First-principles data

[HSE06 hybrid DFT] orthorhombic ScInZr₂O₄ (space group Cmmm): mean density of states in a window of roughly ±0.2 eV centred on E_F = 0.285 states/eV per atom
[GGA-PBEsol] hexagonal TaMoRu₃Ir₃ (space group P-6m2): intrinsic resistivity at 300 K = 20.1 micro-ohm cm
[GGA-PBEsol] Ba2CaSr3F6 (space group C2/m): mean density of states in a window of roughly ±0.4 eV centred on E_F = 0.471 states/eV per atom, modulus of rigidity (Hill average) = 16.46 GPa, E_Hill = 43.34 GPa, maximum phonon frequency at Γ (simulation cell) = 304.1 cm^-1, BaSrF₂–CaSrF₂ mixing energy (R-3m endmembers as reference) = 5.094 meV atom⁻¹, ν_VRH = 0.317
[r2SCAN+D3(BJ)] alpha-Bi₂SeO₅ (space group Aem2), +3% biaxial strain in the (001) plane: average volume per atom = 16.5 Å3/atom; vs expt.: unstrained Bi2SeO5 (Aem2): volume 15.91 Å³/atom (293 K, diffraction)
[r2SCAN meta-GGA] rhombohedral Ga₃Al₂N₄P (space group R3m), +1% biaxial strain in the (10-10) plane: computed VBM–CBM gap = 0.00 eV
[HSE06 hybrid DFT] reidite (ZrSiO₄), +2.4% biaxial strain in the (001) plane: computed E_g^dir = 5.875 eV, strain energy E_s = 17.00 meV atom⁻¹, average in-plane stress (σ_xx + σ_yy)/2 (tensile > 0) = 11.21 GPa
[SCAN] trigonal ordered HgSn₂Se₂.₅Te₀.₅ (space group P3m1): computed VBM–CBM gap = 0.00 eV
[HSE06+D3] monoclinic ZrSe₂Br₂ (space group C2/m), -3.6% biaxial strain in the (001) plane (remark: doubtful: the result may have an error that comes from the set-up or the analysis): relative change in the (001) interplanar spacing = 2.682 %
[rev-vdW-DF2] BaZnSnSi2 (space group I-4m2): average volume per atom = 24.3 Å3/atom
[evGW0@r2SCAN] AlPS4 (space group I222): computed E_g^dir = 4.935 eV
[GGA-PBEsol] Ti2PtAl3 (space group Cmmm) (remark: without LO-TO splitting): maximum zone-center phonon frequency (no LO-TO splitting) = 356 cm^-1
[vdW-DF3-opt1] tetragonal ordered La₂YSn₀.₅Si₀.₅C (space group I4/mmm): mean density of states in a window of roughly ±0.4 eV centred on E_F = 0.526 states/eV per atom
[HSE06 hybrid DFT] Sc3Cu2Zn (space group P4/mmm), -0.5% uniaxial strain along [110]: computed VBM–CBM gap = 0.00 eV
[DFT-LDA] rhombohedral CsRbHCl (space group R3m), +0.8% biaxial strain in the (0001) plane: computed VBM–CBM gap = 3.11 eV
[HSE06 hybrid DFT] tetragonal ZrTa₂Ga₄ (space group I4/mmm): computed VBM–CBM gap = 0.00 eV
[PET-OMat-S (machine-learned potential)] tetragonal CaCdZn₂Te₄ (space group P-4m2): formation energy from the elements = -0.67 eV/atom
[GW (G0W0@HSE06)] Rb2TlI3 (space group Immm), +1.5% biaxial strain in the (001) plane, other dimensions held: computed VBM–CBM gap = 5.57 eV
[r2SCAN meta-GGA] orthorhombic ordered In₀.₂₅Al₀.₇₅N (space group Amm2): cell length a = 3.192 Å, cell parameter along the b axis = 6.420 Å, c lattice constant = 9.076 Å, crystal density = 4.495 g/cc, mean NN distance = 1.917 Å, shortest N–neighbor distance in the first coordination shell = 1.852 Å
[DD-r2SCANH] orthorhombic CsHO (space group Cmc2₁): computed VBM–CBM gap = 7.47 eV
[r2SCAN meta-GGA] Au2ZnGeS3Te (space group Cm) (remark: doubtful: two programs disagree under PBEsol): c lattice constant = 7.299 Å
[CAM-B3LYP+SOC] tetragonal ordered HgSn₀.₅Ge₀.₅P₂ (space group I-4): average volume per atom = 23.8 Å3/atom
[r2SCAN meta-GGA] tetragonal ordered In₀.₄Ga₀.₄Al₀.₂As (space group I-4m2), on the lattice of In2Ga2AlSb5: lowest optical phonon frequency at Γ (imaginary shown as negative) = 44.89 cm^-1
[HSE06 hybrid DFT] monoclinic Sn₂Pb₃Se₆ (space group C2) (remark: doubtful): hole effective mass m_h* harmonically averaged over directions = 0.425 m0
[GGA-PBEsol] hexagonal TaAs (space group P-6m2): average volume per atom = 17.1 Å3/atom